First-principles data

We ran DFT (LDA) on rhombohedral discandium carbide (Sc₂C) (No. 166) and found that its density of states within about 0.2 eV of the Fermi level is 0.873 states/eV per atom and its mean Fermi velocity is 1.830 10⁵ m/s.

Experiment gives ScNbO4 (P2/c) an optical gap of 4.8 eV (from a fit with excitons, not a Tauc plot, at room temperature, by diffuse reflectance, on a powder). We ran optB86b-vdW on wolframite-type scandium orthoniobate (No. 13) and found that its calculated band gap is 3.33 eV.

We ran DFT (PBEsol) on monoclinic YCuBaSe₃ (No. 11) (remark: doubtful) and found that its hole mass (harmonic mean over directions) is 0.735 m_e.

We ran DFT (PBEsol) on orthorhombic MoPAs (No. 36) (-1.5% biaxial strain in the (001) plane) (remark: without LO-TO splitting) and found that its highest zone-center phonon frequency is 449 cm⁻¹.

When monoclinic CH₅NO₂ (No. 7) (at 2 GPa) is calculated with PET-MAD-S 1.6+D3(BJ) (machine-learned potential), the volume is 7.7 Å³ per atom.

When Hf2Se3Te (Cm) (at 4 GPa) is calculated with r2SCAN+D3(BJ) (remark: without LO-TO splitting), the highest zone-center phonon frequency is 224 cm⁻¹.

We ran DFT (r2SCAN) on orthorhombic Al₃NPAs (No. 44) (at 5 GPa) and found that its lattice constant a is 3.636 Å, its lattice constant b is 3.639 Å, its lattice constant c is 14.82 Å, its density is 3.401 g/cm³, its mean distance to the nearest neighbour is 2.151 Å and its shortest distance from As to its first shell of neighbours is 2.349 Å.

When trigonal In₄NAs₂Bi (No. 156) is calculated with DFT (PBEsol), the lowest optical phonon at the zone centre (negative if imaginary) is 17.99 cm⁻¹.

We ran r2SCAN-L on V2NiSi2 (P4/mbm) and found that its formation energy is -0.38 eV per atom.

We ran DFT (r2SCAN) on orthorhombic antimony orthophosphate (SbPO₄) (No. 63) (remark: doubtful) and found that its hole mass (harmonic mean over directions) is 0.654 m_e.

We ran PET-OMat-S (machine-learned potential) on 2H-YCuO2 (P63/mmc) (+0.8% uniaxial strain along [0001]) and found that its volume is 15.6 Å³ per atom.

We ran DFT (r2SCAN) on rhombohedral Pb₂RuSrO₆ (No. 148) and found that its formation energy is -1.55 eV per atom.

When tetragonal ZnTi₄ (No. 139) (+2.4% biaxial strain in the (100) plane, other dimensions held) is calculated with optB86b-vdW, the density of states within about 0.2 eV of the Fermi level is 1.388 states/eV per atom.

We ran optB86b-vdW on HfZrTiTe3S3 (P1) (remark: doubtful: it includes the strain energy of another functional's geometry) and found that its formation energy is -1.21 eV per atom.

We ran HISS on tetragonal In₂Ru₃Ta (No. 123) and found that its density of states within about 0.2 eV of the Fermi level is 0.238 states/eV per atom.

Experiment gives unstrained PbO2 (P42/mnm) a volume of 13.88 Å³/atom (diffraction). We ran r2SCAN+SOC on β-PbO2 (P42/mnm) (+0.5% biaxial strain in the (110) plane) and found that its volume is 14.2 Å³ per atom.

We ran DFT (r2SCAN) on Fe3Co4Ge (P4/mmm) (at 8 GPa) and found that its density of states within about 0.2 eV of the Fermi level is 0.302 states/eV per atom, its spin polarisation near the Fermi level is -0.33 % and its largest spin moment on one atom is 3.126 μB.

We ran r2SCAN+SOC on monoclinic Zr₄Ti₂B₃C (No. 5) and found that its density of states within about 0.2 eV of the Fermi level is 0.501 states/eV per atom.

We ran DFT (PBEsol) on orthorhombic SnMn₂Sr₂Ge (No. 74) (remark: not the ground state) and found that its volume is 24.6 Å³ per atom.

When tetragonal Au₄SrBaO₄ (No. 119) is calculated with MACE-MPA-0 (machine-learned potential), the highest zone-centre vibration of the computed cell is 505.6 cm⁻¹.

In the lab, unstrained TiO2 (P42/mnm) shows a volume of 10.40 Å³/atom (diffraction). When titanium(IV) oxide-II (+1.2% uniaxial strain along [010]) is calculated with PBEsol+U, the volume is 10.5 Å³ per atom.

When tetragonal MgZr₂ScN (No. 123) (+1.6% biaxial strain in the (001) plane) is calculated with HISS, the lowest optical phonon at the zone centre (negative if imaginary) is 188.3 cm⁻¹.

When rhombohedral PbSn₂Cu₃ (No. 155) is calculated with DFT (LDA), the volume is 18.6 Å³ per atom.

When In4PAs2Sb (P-4m2) is calculated with DFT (PBEsol), the shear modulus (Hill average) is 24.73 GPa, the Young's modulus (Hill average) is 64.37 GPa, the elastic constant C11 is 91.16 GPa, the elastic constant C12 is 28.16 GPa, the elastic constant C13 is 42.89 GPa and the elastic constant C33 is 75.52 GPa.

When tetragonal In₂CdTi₂Zr (No. 139) is calculated with r2SCAN+SOC, the volume is 19.7 Å³ per atom.

We ran DFT (r2SCAN) on cubic GaRu₂Sc (No. 225) and found that its resistivity at 300 K is 32.6 μΩ cm.

When hexagonal AgCsTe (No. 187) is calculated with DFT (PBEsol) (remark: doubtful), the mean electronic relative permittivity is 8.649 and the long-wavelength refractive index (mean over directions) is 2.941.

We ran DFT (PBEsol) on tetragonal OsBeGe (No. 107) and found that its shear modulus (Hill average) is 169.8 GPa, its Young's modulus (Hill average) is 409.4 GPa, its elastic constant C11 is 427.1 GPa, its elastic constant C12 is 129.9 GPa and its elastic constant C13 is 125.5 GPa.

When hexagonal phosphorus(III) chloride (PCl₃) (No. 173) (at 1.5 GPa) is calculated with DFT (LDA), the calculated band gap is 3.07 eV.

We ran DFT (PBEsol) on Ti2Ag (I4/mmm) (-1% uniaxial strain along [001]) and found that its calculated band gap is 0.00 eV.

When Na2In2OSe3 (C2) is calculated with DFT (PBEsol) (remark: without LO-TO splitting), the highest zone-center phonon frequency is 514 cm⁻¹.

When cubic Y₄AsN₃ (No. 221) is calculated with DFT (r2SCAN), the density is 5.634 g/cm³, the mean distance to the nearest neighbour is 2.592 Å, the lattice constant a is 5.184 Å, the mean distance from N to its 6 nearest neighbours is 2.592 Å and the mean distance from As to its 6 nearest neighbours is 2.592 Å.